Calculated properties

Formula & Symmetry & System & lab value & Functional & Mean atomic volume [Å³ per atom] \\
\hline
fcc Ca & Fm$\bar{3}$m & - & volume 43.34 Å³/atom (diffraction) & PBEsol & 41 \\
zinc-blende InP & - & under uniaxial strain of -0.75% in the [001] direction & unstrained InP (F-43m): volume 25.03 Å³/atom (diffraction) & PET-MAD-S 1.6 (machine-learned potential) & 26 \\
B2 PdCu & Pm-3m & -1.2% biaxial strain in the (001) plane & unstrained PdCu (Pm-3m): volume 13.34 Å³/atom (diffraction) & PBE & 14 \\
fcc Li & - & - & volume 21.35 Å³/atom (diffraction) & PBEsol & 20 \\
rhombohedral GaLaO$_{3}$ & R$\bar{3}$c & - & volume 11.91 Å³/atom (diffraction) & r2SCAN & 12 \\
As$_{4}$BGa$_{3}$ & P$\bar{4}$3m & - & - & LDA & 20 \\
ordered Mg$_{0.75}$Zn$_{0.25}$O & I4/mmm & under biaxial strain of +2.4% in the (001) plane & - & PBE & 10 \\
Sr3CaZn2N4 & Amm2 & - & - & PET-OMAD-S (machine-learned potential) & 18 \\
InNNi$_{3}$ & Pm$\bar{3}$m & - & - & PBEsol & 11 \\
ordered GeS$_{0.5}$Te$_{0.5}$ & R3m & under biaxial strain of +0.75% in the (0001) plane & - & LDA & 22 \\
As$_{2}$CaMg$_{2}$ & P$\bar{3}$m1 & at 1 GPa & As2CaMg2 (P-3m1) at ambient pressure: volume 23.26 Å³/atom (diffraction) & LAK & 23 \\
wurtzite BP & P6$_{3}$mc & at 8 GPa & BP (F-43m) at ambient pressure: volume 11.77 Å³/atom (diffraction) & PBEsol & 11 \\
C$_{2}$VZr & P4/mmm & - & - & PBEsol & 11 \\
ordered Hg$_{0.5}$Zn$_{0.5}$Te & P3m1 & - & - & r2SCAN & 32 \\
zinc-blende CdTe & F$\bar{4}$3m & under biaxial strain of -1% in the (110) plane & unstrained CdTe (F-43m): volume 34.01 Å³/atom (diffraction) & PET-OMAD-S (machine-learned potential) & 34 \\
CuPt & Pmmn & - & - & EAM (force field) & 13 \\
TaVC & P3m1 & - & - & PET-MAD-S 1.6 (machine-learned potential) & 12 \\
ordered AlAs$_{0.5}$P$_{0.5}$ & R$\bar{3}$m & - & - & PET-OMAD-S (machine-learned potential) & 17 \\
Nb2B & P-3m1 & - & - & BLYP & 15 \\
ordered Ta$_{0.5}$Nb$_{0.5}$Mo & Fm$\bar{3}$m & - & - & r2SCAN & 17 \\
chalcopyrite GaLiTe$_{2}$ & - & - & - & LDA & 28 \\
LiNa$_{2}$S$_{6}$Y$_{3}$ & C2/m & - & - & PET-OMAD-S (machine-learned potential) & 21 \\
CdZn2O3 & I-4m2 & - & - & PBE & 14 \\
Al$_{2}$As$_{2}$InP & I$\bar{4}$m2 & - & - & PBEsol & 24 \\
Al$_{2}$InN$_{2}$Sb & I$\bar{4}$m2 & - & - & PBEsol & 17 \\
HfVNbN3 & I4mm & - & - & r2SCAN & 11 \\
CGe$_{2}$Si & P$\bar{4}$m2 & under biaxial strain of +3% in the (001) plane & - & r2SCAN+rVV10 & 17 \\
Ag$_{2}$Na & Fd$\bar{3}$m & under biaxial strain of +1.5% in the (001) plane & unstrained Ag2Na (Fd-3m): volume 20.72 Å³/atom (diffraction) & PBE & 22 \\
L10 AlTi & - & under biaxial strain of -1.5% in the (001) plane & - & PET-MAD-S 1.6 (machine-learned potential) & 16 \\
MgO & Fm$\bar{3}$m & under biaxial strain of +1.2% in the (001) plane & unstrained MgO (Fm-3m): volume 9.35 Å³/atom (300 K, diffraction) & r2SCAN+D3(BJ) & 9 \\
rutile O$_{2}$Sn & P4$_{2}$/mnm & under biaxial strain of -1.5% in the (001) plane & unstrained O2Sn (P42/mnm): volume 11.92 Å³/atom (diffraction) & MACE-MPA-0 (machine-learned potential) & 12 \\
C$_{2}$SiTi & P3m1 & under uniaxial strain of +1% in the [0001] direction & - & PET-OMAD-S (machine-learned potential) & 12 \\